Computed values

Compound & Symmetry & System & Theory & Remark & Result & measured \\
\hline
SO3 & P21/c & +1% biaxial strain in the (010) plane & G0W0+BSE & - & binding energy of the lowest direct exciton 2.370 eV; energy of the lowest bright exciton 7.879 eV; refractive index at 589 nm with excitons 1.590 & - \\
SSe$_2$TeZn$_4$ & Amm2 & - & MS0 & - & electron effective mass 0.14 m_e & - \\
CoPrSi & P4/nmm & - & HSE06 & - & computed band gap 0.00 eV & - \\
TiNiCu2 & P4/nmm & - & MACE-MPA-0 (machine-learned potential) & - & lowest optical phonon at the zone centre (negative if imaginary) 80.85 cm⁻¹ & - \\
AgCdLiS$_4$Si & I$\bar{4}$ & - & r2SCAN & - & electron effective mass 0.28 m_e & - \\
RhZr$_2$ & I4/mcm & - & PBEsol & - & computed band gap 0.00 eV & band gap 0 eV (a metal, no gap) \\
α-O & C2/m & at 3 GPa & r2SCAN+D3(BJ) & - & magnetic moment 1.00 μB/atom & - \\
rock-salt zinc monoselenide & - & +3% (001) biaxial strain, out-of-plane dimension fixed & HSE03 & without LO-TO splitting & highest zone-center phonon 50 cm-1 & unstrained ZnSe (zinc blende, F-43m): highest zone-centre phonon 205 cm⁻¹ (powder, 300 K, Raman scattering) \\
LiO$_8$ & Cm & - & r2SCAN & - & lattice constant a 7.901 Å; lattice constant c 4.934 Å; density 2.414 g/cm³; β of the conventional cell 127.0 ° & - \\
FeNbV & Imma & under biaxial strain of -2.4% in the (010) plane & r2SCAN & - & computed band gap 0.00 eV & - \\
TiRu2RhAl2 & Cmmm & +1.2% uniaxial strain along [010] & MACE-MPA-0 (machine-learned potential) & without LO-TO splitting & highest zone-center phonon 312 cm-1 & - \\
Ge$_2$Se$_3$Sn$_2$Te & Pm & +1.5% [010] uniaxial strain & r2SCAN+rVV10 & - & energy relative to the unstrained cell 0.921 meV/atom; uniaxial stress, positive in tension 0.736 GPa & - \\
B1 thallous chloride & - & - & PET-OMAD-S (machine-learned potential) & without LO-TO splitting & highest zone-center phonon 79 cm-1 & TlCl (Pm-3m): zone-centre TO phonon 64 cm⁻¹ (far-infrared spectroscopy) \\
In$_2$N$_5$PSi$_2$Sr$_2$ & P1 & - & r2SCAN & - & lowest optical phonon at the zone centre (negative if imaginary) 84.98 cm⁻¹; mean electronic relative permittivity 6.010; long-wavelength refractive index (mean over directions) 2.451 & - \\
Al$_2$SSe$_2$ & Cm & - & r2SCAN & - & mean distance from the Al site to its 4 nearest neighbours 2.355 Å & - \\
As$_2$GaIn & R$\bar{3}$m & - & PET-MAD-S 1.6 (machine-learned potential) & - & volume 20.9 Å³/atom & - \\
InGa2As2Sb & P3m1 & - & LDA & - & volume 26.1 Å³/atom & - \\
V2TaSn & Cmcm & -2.25% biaxial strain in the (001) plane, other dimensions held & PET-OMat-S (machine-learned potential) & without LO-TO splitting & highest zone-center phonon 301 cm-1 & - \\
Hf$_2$InN & P6$_3$/mmc & under biaxial strain of +1% in the (11$\bar{2}$0) plane & optB88-vdW & - & density of states within about 0.2 eV of the Fermi level 0.366 states/eV per atom & - \\
AlAsGa$_2$O$_7$ & Cm & lattice fixed to that of AlGa$_2$PO$_7$ & r2SCAN+D3(BJ) & - & mean electronic relative permittivity 3.261; long-wavelength refractive index (mean over directions) 1.806 & - \\
MgCd4SSe4 & R3m & on the lattice of MgZn4SSe4 & r2SCAN & - & mean distance to the nearest neighbour 2.435 Å; mean distance from the Cd site to its 4 nearest neighbours 2.469 Å & - \\
Mo$_5$TaZr$_2$ & I4/mmm & - & PET-OMAD-S (machine-learned potential) & - & bulk modulus 177 GPa & - \\
La2CuGaSb & P4/mmm & - & r2SCAN & - & density 6.306 g/cm³; mean distance to the nearest neighbour 2.730 Å; lattice constant a 5.610 Å; lattice constant c 4.459 Å; mean distance from the Cu site to its 2 nearest neighbours 2.229 Å & - \\
AuILi$_2$ & Fm$\bar{3}$m & - & SCAN+rVV10 & - & hole mass (harmonic mean over directions) 0.137 m_e & - \\
As$_4$GeHg$_2$Sn & I$\bar{4}$ & - & PET-MAD-S 1.6 (machine-learned potential) & - & formation energy -0.02 eV/atom & - \\
Hg$_2$STe$_3$Zn$_2$ & Pm & - & HSEsol & - & computed smallest direct gap 0.174 eV & - \\
TiCoAl5 & P4/mmm & - & WC & - & density of states within about 0.2 eV of the Fermi level 0.397 states/eV per atom & - \\
AlAsGa$_2$N$_2$ & Imm2 & - & mBEEF & - & formation energy -0.50 eV/atom & - \\
InMgPt$_2$ & I4/mmm & - & vdW-DF3-opt1 & - & volume 16.3 Å³/atom & - \\
Ta$_5$Ti$_2$W & C2 & - & LDA & doubtful: it includes the strain energy of another functional's geometry & energy of mixing from TiW3 and TiTa3 in the Immm structure -13.89 meV/atom & - \\
Hf$_2$O$_8$SiSn & P2/m & - & vdW-DF3-opt2 & - & electron effective mass 0.44 m_e & - \\
AgCuIn$_4$ & P4/mmm & - & HSE06 & - & density of states within about 0.4 eV of the Fermi level 0.318 states/eV per atom & - \\